DFT results

We ran DFT-r2SCAN on a neutral Re-site vacancy (V_{Re}) (6-fold site) in triclinic Re3P4 (No. 2) (Re-rich environment, 35 atoms per supercell) and found that its formation energy E_f is 1.91 eV.
We ran DFT-r2SCAN on a (111)-oriented cubic Ni6Zn2N surface (No. 225) (film 16.6 angstroms in thickness) and found that its near-Fermi-level density of states (DOS, window half-width ≈ 0.2 eV) is 0.500 states/eV per atom.
When monoclinic SrCoGe2O6 (No. 15) is calculated with DFT-HSE06, the a-axis length is 10.28 Å, the b-axis lattice constant is 9.289 Å, the unit-cell edge length c is 5.508 Å, the calculated density is 5.087 g cm⁻³, the average nearest-neighbor distance is 1.848 Å and the conventional unit-cell parameter β is 105.7 degrees. In experiments on it, a = 10.256, b = 9.297, c = 5.47 Å (300 K, neutron powder diffraction, on the paper's own axes).
When a (100)-oriented tetragonal LaRuGe surface (No. 129) (film 12.9 angstroms in thickness) is calculated with r2SCAN+SOC (remark: doubtful: it includes the strain energy of another functional's geometry), the surface formation energy is 1.19 J/m2.
We ran r2SCAN+D4 on a nanosheet of trigonal As (No. 164) (layer count 2) and found that its cleavage energy is 0.26 J/m2.
We ran DFT-r2SCAN on a (100)-oriented tetragonal PuSbTe surface (No. 129) (film 6.4 angstroms in thickness) and found that its work function φ is 4.24 eV.
When a nanosheet of CdCl2-type CdBr2 (No. 166) (layer count 5) is calculated with DFT (LDA), the theoretical min. direct gap is 2.598 eV. When bulk CdBr2 (R-3m) is measured, the band gap is 4.5 eV.
We ran SOGGA11 on a neutral O interstitial (O_{i}) in tetragonal AgInGeO4 (No. 82) (calculated in a cell of 28 atoms) (remark: doubtful: the moment doesn't fit the electron count, so bands are partly filled on this k-mesh) and found that its net spin magnetization integrated over the cell is 0.650 μB and its maximum local spin moment is 0.163 μB.